Formula, Space group, Case, Method, Remark, Result, experimental value
montroydite (HgO), Pnma, -, HSE06+D3(BJ), -, theoretical widest gap near the Fermi level 2.610 eV; theoretical gap between filled and empty levels 2.610 eV, band gap 2.2 eV (at an unstated temperature)
La2NTe, Cccm, "V_Te⁰ center, 32-site supercell", DFT-HSE06, -, density of states within about 0.4 eV of the Fermi level 0.463 states/eV per atom, -
InZrTe, P4/nmm, "P_Te center, sublattice concentration 1/8", DFT-r2SCAN, -, substitution energy 0.32 eV, -
Rh6Zn5B, Immm, "(010) surface, 8.9 Å film", DFT-r2SCAN, -, work function 4.32 eV, -
rhombohedral BiAlO3, R3c, "P substituting for Al, 25% P", DFT-r2SCAN, -, mean distance from the doped site to its 6 nearest neighbours 2.471 Å; change in volume per atom 17.92 %, -
Sn3AlZn4Ba2, C222, "Cu_Zn center (site 2 of 3), sublattice concentration 1/12", DFT-PBEsol, -, substitution energy 0.25 eV, -
AlV3, Pm-3n, "Fe_Al center, sublattice concentration 1/8", r2SCAN+rVV10, -, density of states within about 0.4 eV of the Fermi level 1.139 states/eV per atom; spin polarisation near the Fermi level -11.92 %; net spin moment of the cell 9.723 μB; largest spin moment on one atom 1.940 μB, -
Sn3HfS4Se4, P3m1, "V_Se⁰ center (site 1 of 4), 36-site supercell", DD-PBE0, -, theoretical widest gap near the Fermi level 0.921 eV; theoretical gap between filled and empty levels 0.921 eV, -
CdIn2GeSe4, I-42m, -, DFT-r2SCAN, -, formation energy -0.43 eV per atom, -
InCuAu, I4/mmm, "(0 0 1) surface, film thickness 13.6 Å", DFT-PBEsol, -, work function 4.35 eV, -
Al2ZnNiIr2Zr3, Cm, -, DFT-r2SCAN, -, lattice constant a 7.151 Å; lattice constant b 12.25 Å; lattice constant c 3.431 Å, -
Ir5Nb2Ta2, Immm, -, DFT-PBEsol, -, density of states within about 0.4 eV of the Fermi level 0.643 states/eV per atom; energy of mixing from Ta4Ir5 and Nb4Ir5 in the I4/mmm structure -0.671 meV/atom, -
TiCaSb2, R-3m, "Nb_Ti center, sublattice concentration 1/7", DFT-PBEsol, -, density of states within about 0.4 eV of the Fermi level 0.513 states/eV per atom, -
Rh7Ba3B2, C2/m, "V_Rh⁰ center (6-fold site), supercell size: 36 atoms, reference: pure elements", DFT-HSE06, doubtful: it includes the strain energy of another functional's geometry, formation energy 1.48 eV, -
Ca5Se4Te, I4/m, -, optB86b-vdW, -, hole mass (harmonic mean over directions) 0.389 m_e, -
BiSb3Se4Te2, Cm, "N_Se center (site 2 of 4), sublattice concentration 1/12", rVV10, -, lattice constant a 7.305 Å; lattice constant b 4.171 Å; lattice constant c 19.71 Å; mean distance from the doped site to its 3 nearest neighbours 2.178 Å; change in volume per atom -2.372 %, -
Fe5Ta4Sc, P4/mmm, "(1 0 1) surface, film thickness 8.9 Å", HISS, -, net magnetic moment 0.73 μB per atom, -
AlCuRhSc, F-43m, -, DFT (LDA), -, density of states within about 0.4 eV of the Fermi level 0.556 states/eV per atom, -
black P, Cmce, "Bi_P center, sublattice concentration 1/24", SCAN+rVV10, doubtful: it includes the strain energy of another functional's geometry, substitution energy 0.84 eV, -
Sn2Ag3Au4, C2/m, "(1 0 0) surface, film thickness 8.7 Å", DFT-HSE06, doubtful: it includes the strain energy of another functional's geometry, surface energy 0.67 J/m², -
wurtz-stannite CdCu2SiS4, -, "As_S center (site 1 of 3), sublattice concentration 1/16", DFT-r2SCAN, -, substitution energy 1.76 eV, -
Mo2STe3, Pmn2_1, "2D sheet, thickness 1 layer", rev-vdW-DF2, -, mean electron effective mass 0.67 electron masses, -
PdRh4V5, P4/mmm, "Ni_Rh center (site 1 of 2), with 25% nickel", optB86b-vdW, -, density of states within about 0.4 eV of the Fermi level 1.116 states/eV per atom, -
rock salt HfC, -, -, SOGGA, -, density of states within about 0.4 eV of the Fermi level 0.142 states/eV per atom, -